DFT results

hexagonal HfNb3B8 in P6/mmm | PET-OMAD-S (machine-learned potential) | stiffness matrix element C44: 229.7 GPa | max. Γ phonon freq. (computed cell): 772.2 cm⁻¹ | mixing enthalpy with respect to P6/mmm HfB2 and P6/mmm NbB2: -9.332 meV/atom | ν_VRH: 0.199 | polycrystalline P-wave velocity: 7.931 km/s | transverse sound velocity v_t of the polycrystalline aggregate: 4.863 km/s
ScCuS2 in P3m1 | PET-OMAD-S (machine-learned potential) | stiffness matrix element C44: 32.83 GPa | ν_VRH: 0.310 | polycrystalline P-wave velocity: 5.954 km/s | transverse sound velocity v_t of the polycrystalline aggregate: 3.123 km/s | θ_D from the mean sound velocity: 400.7 K
fcc Ir in Fm-3m | GGA-PBEsol | stiffness matrix element C44: 285.8 GPa | polarization-averaged intraband plasma energy: 10.74 eV | direction-averaged ρλ: 3.680 10⁻¹⁶ Ω m² | ν_VRH: 0.238 | polycrystalline P-wave velocity: 5.609 km/s | transverse sound velocity v_t of the polycrystalline aggregate: 3.290 km/s [expt.: C44 = 256 GPa (single crystal, 300 K), Poisson's ratio = 0.26, longitudinal speed of sound = 5380 m/s (fcc, 293 K), transverse speed of sound = 3042 m/s (polycrystal, 293 K); Ir (Fm-3m): product of resistivity and mean free path = 3.8 10⁻¹⁶ Ω m² (film, 295 K, by Fuchs' model, Fuchs-Sondheimer fit of resistivity against thickness)]
tetragonal InGa2AlAs4 in P-4m2 | PET-OMAD-S (machine-learned potential) | stiffness matrix element C44: 41.75 GPa | ν_VRH: 0.281 | theoretical Vickers hardness (H_v, empirical model): 4.779 GPa | polycrystalline P-wave velocity: 4.558 km/s | transverse sound velocity v_t of the polycrystalline aggregate: 2.515 km/s | θ_D from the mean sound velocity: 288.9 K